Calculated properties

The (001) face of NaCl-type ScC (thickness t = 13.9 Å) was studied in r2SCAN, where its work function φ equals 4.4 eV.
Within PBEsol, a neutral Sc-on-Al antisite in Sc3AlN4 [Pmmm] (under +0.75% of biaxial strain in the (100) plane ({110} on the underlying cubic axes), 32-atom cell, from the pure elements) is found to have an energy of formation of -1.9 eV.
Within r2SCAN, SiO2 [P6422] is found to have an electron effective mass m* of 0.52 m0. Experiment gives SiO2 (amorphous) an electron mass of 0.5 m_e (film, tunnelling effective mass, thermally grown thin oxide, Fowler-Nordheim tunnelling).
Within r2SCAN, an Al substitutional on Ge (AlGe) (site 3 of 5) in ordered Si₀.₅Ge₂.₅N₄ [Pm, #6] (sublattice concentration 1/10) (remark: doubtful: it includes the strain energy of another functional's geometry) is found to have a substitutional energy of -1.4 eV.
Within r²SCAN+D3(BJ)-ATM, the (100) surface of Ga3PAs2 [Imm2] (8.0 Å film) (remark: doubtful: it includes the strain energy of another functional's geometry) is found to have a specific surface energy of 0.9 J m⁻².
O substituting for Cl in CsHClF [Ima2] (1 in 8) was studied in LDA (remark: doubtful: it includes the strain energy of another functional's geometry), where its substitutional energy equals 2.2 eV.
Within PET-MAD-S 1.6 (machine-learned potential), CsScBr₂Cl [P4/mmm, #123] is found to have a cell volume per atom of 30 Å3/atom.
Within MACE-MPA-0+D3(BJ) (machine-learned potential), ordered AlAs₀.₇₅P₀.₂₅ [P4̄3m, #215] is found to have a G_Hill of 37.41 GPa, an E_VRH of 98.98 GPa, a max. Γ phonon freq. (computed cell) of 385.0 cm⁻¹, an E_mix (ref. AlP and AlAs, both F4̄3m) of 5.061 meV per atom, a VRH Poisson's ratio of 0.323 and a Vickers hardness HV from an empirical formula of 5.649 GPa.
Within MACE-MPA-0 (machine-learned potential), MgGeSn₂O₆ [R3, #146] is found to have a heat of formation of -1.8 eV per atom.
A 2D sheet of Zn₂PBr was studied in r2SCAN (remark: doubtful), where its ionisation energy equals 4.4 eV.
Within PBE, CaSn [Cmcm, #63] is found to have a cell volume per atom of 31 Å3/atom.
Within PBE, the (11-20) surface of Ga5P2As3 [R3m] (8.0 Å film) is found to have a calculated band gap of 1.2 eV. Experiment gives bulk GaAs0.6P0.4 (alloy, F-43m) a band gap of 1.91 eV (300 K).
Within PBE+D3(BJ), a sheet of InSb3Se3Te3 [Cm] (1 layer) is found to have an energy of cleavage of 0.4 J m⁻².
Within PBE, a Se substitutional on N (SeN) (site 2 of 4) in Ti₄HfCN₄ [R3m, #160] (8.33% Se-doped) is found to have an average DOS within approximately ±0.4 eV of the Fermi level of 0.403 states/eV per atom.
Sc₃GaBAl₃N₈ [Pm, #6] was studied in PBEsol, where its cell volume per atom equals 11 Å3/atom.
The (0001) face of Fe₂S₃ [R3̄c, #167] (thickness t = 11.7 Å) was studied in r2SCAN (remark: doubtful: it includes the strain energy of another functional's geometry), where its specific surface energy equals 1.3 J m⁻².
Within LDA, TiWC [P3m1, #156] is found to have an average DOS within approximately ±0.2 eV of the Fermi level of 0.374 states/eV per atom and an average Fermi velocity of 2.150 10⁵ m/s.
A B substitutional on N (BN) in rock-salt ZrN [Fm3̄m, #225] (6.25% B-doped) was studied in PBEsol, where its lattice constant a equals 4.573 angstrom, its average distance from the impurity site to the 6 nearest atoms equals 2.296 angstrom and its lattice volume change on a per-atom basis equals 1.188 %.
Within LDA, the (112̄0) face of ordered Ta₀.₅Nb₀.₅C [P6̄m2, #187] (thickness t = 4.5 Å) is found to have an average DOS within approximately ±0.2 eV of the Fermi level of 0.607 states/eV per atom.
Within LDA, a neutral La interstitial in LaB6 [Pm-3m] (28-atom cell, B-rich) (remark: doubtful: it includes the strain energy of another functional's geometry) is found to have an energy of formation of 13.6 eV.
The (101̄0) face of wurtzite CdS [P6₃mc, #186] (thickness t = 14.3 Å) was studied in PBE (remark: doubtful: it includes the strain energy of another functional's geometry), where its specific surface energy equals 0.3 J m⁻².
A neutral vacancy on the Se sublattice (VSe) in ordered ZnS₀.₅Se₀.₅ [R3m, #160] (supercell of 28 atoms) was studied in r2SCAN, where its mean outward NN displacement Δr around the defect equals -0.301 angstrom and its displacement d_max of the most displaced host atom equals 0.603 angstrom.
A neutral vacancy on the Sb sublattice (VSb) (site 3 of 3) in GeBiSb₃Te₇ [P3m1, #156] (supercell of 36 atoms) was studied in vdW-DF-cx, where its calculated widest gap in the density of states around EF equals 0.470 eV and its calculated energy of the lowest unoccupied state relative to the highest occupied state equals 0.000 eV.
Within PET-OMat-S (machine-learned potential), spinel ZnAl₂S₄ is found to have a cell volume per atom of 18 Å3/atom. Experimentally, ZnAl2S4 (Fd-3m) has a volume of 17.88 Å³/atom (diffraction).